Calculated properties

Formula, Symmetry, Case, Functional, Remark, Result, measured
K5CuS3, "P-62m, hexagonal", -, B3LYP, -, computed electronic band gap 2.01 eV, -
Cd5HgS6, "P3m1, trigonal", under +2.25% shear between [0001] and [11-20], GLLB-SC, -, hole effective mass mh* harmonically averaged over directions 0.418 m₀, -
PtPd5Ge2Si, Pm, +2% uniaxial strain along [100], PBE, -, maximum first-shell bond length around silicon 2.596 Å; strain averaged over the two transverse directions -0.922 %, -
Hg3ZnTe4, P-4m2, -1.2% biaxial strain in the (001) plane, PET-OMAD-S (machine-learned potential), -, atomic volume 32.6 Å³ per atom, -
Si2GeO6, "C2, monoclinic", -, LDA, -, atomic volume 12.5 Å³ per atom, -
CdS, "P6_3mc, hexagonal", at the lattice parameters of CdSe, PBE, -, incompressibility 27 GPa, "unstrained CdS (hexagonal, P63mc): bulk modulus = 59 GPa (polycrystal, 293 K)"
Pb3Sn2Se2Te3, I4mm, -, r2SCAN, -, electron effective mass m* 0.23 m₀, -
Na4Br3Cl, Pm-3m, at 0.5 GPa, LDA, -, electron effective mass m* 0.31 m₀, -
LuGa3O6, "Cm, monoclinic", -, RPBE, doubtful: it includes the strain energy of another functional's geometry, ΔHf -1.97 eV atom⁻¹, -
Li3Co2TaO6, C2/m, -, mBJ, -, total magnetic moment per atom 0.50 μB/atom, -
WReS3Se, P3m1, -, r2SCAN+rVV10, doubtful: it includes the strain energy of another functional's geometry, ΔHf -0.60 eV atom⁻¹, -
Sr2NiCoO6, "P4/mmm, tetragonal", -, PBEsol, -, total magnetic moment per atom 0.36 μB/atom, -
Ga2AlAs3, "I-4m2, tetragonal", -, GFN1-xTB (tight binding), -, atomic volume 23.2 Å³ per atom, -
B3PSb2, "P3m1, trigonal", under biaxial strain of -1% in the (0001) plane, HSE06+D3(BJ), -, computed Eg (direct) 1.813 eV, -
GaSe, -, 2D sheet, HSE06@PBE, -, E_vac − E_CBM 3.67 eV, -
BN, "P-6m2, hexagonal", "(0001) in-plane biaxial strain of +3%, no out-of-plane cell relaxation", GFN1-xTB (tight binding), -, computed electronic band gap 3.75 eV, unstrained BN (P-6m2): optical gap = 6.04 eV (deep-UV cryogenic micro-photoluminescence of the exciton)
Fe9Co5Ni2, "P4/mmm, tetragonal", uniaxial [100] strain of -1.2%, MEAM (force field), -, atomic volume 11.6 Å³ per atom, -
FeCoGeSi, "P2_1, monoclinic", under biaxial strain of +1.5% in the (001) plane, PBE, -, total magnetic moment per atom 0.26 μB/atom, -
LiOH, "P4/nmm, tetragonal", "(001) in-plane biaxial strain of +2%, no out-of-plane cell relaxation", PBE+D3(BJ), -, average nearest-neighbor distance 1.302 Å; minimum first-shell distance around H 0.970 Å; maximum first-shell bond length around hydrogen 0.970 Å, -
Na2TaNbO6, R3, -, HSE06@PBE, -, computed Eg (direct) 4.568 eV, -
TiNiGeSi, "Pm, monoclinic", -, MACE-MPA-0 (machine-learned potential), -, lowest optical phonon frequency at Γ (imaginary shown as negative) 71.67 cm^-1, -
CdSn2O3, "C2/m, monoclinic", -, PBEsol, -, electron effective mass m* 0.43 m₀, -
InGaZnO4, "R3m, rhombohedral", "(0001) in-plane biaxial strain of +1.6%, no out-of-plane cell relaxation", r2SCAN+rVV10, doubtful, hole effective mass mh* harmonically averaged over directions 1.189 m₀, -
AgAlW2O8, "P2/c, monoclinic", -, PBEsol, -, atomic volume 11.4 Å³ per atom, -